Simulation summary

Tl3La2Cl15 (R32, No. 155) by r2SCAN+rVV10 -> cell volume per atom 54.1 Å^3/atom
La2ICl2 (C2/m, No. 12) by r2SCAN+rVV10 -> magnetic moment 0.00 Bohr magnetons per atom
Li2MnO2 (Immm, No. 71) by r2SCAN+rVV10 -> cell volume per atom 9.7 Å^3/atom [experimental value: Li2MnO2 (P-3m1): volume = 9.38 Å³/atom (diffraction)]
Ni2In-type CaH2 (P63/mmc) by r2SCAN -> computed E_gap 1.11 eV
LuZr2Si2 (P4/mbm, No. 127) by r2SCAN -> magnetic moment 0.11 Bohr magnetons per atom
Lu2Co3Ir (P6_3/mmc, No. 194) by r2SCAN -> formation enthalpy -0.43 eV atom⁻¹
CaGdAgS3 (C2/c, No. 15) by r2SCAN+rVV10 -> magnetic moment 0.00 Bohr magnetons per atom
NaFe2O2N (P2_1, No. 4) by r2SCAN -> magnetic moment 0.00 Bohr magnetons per atom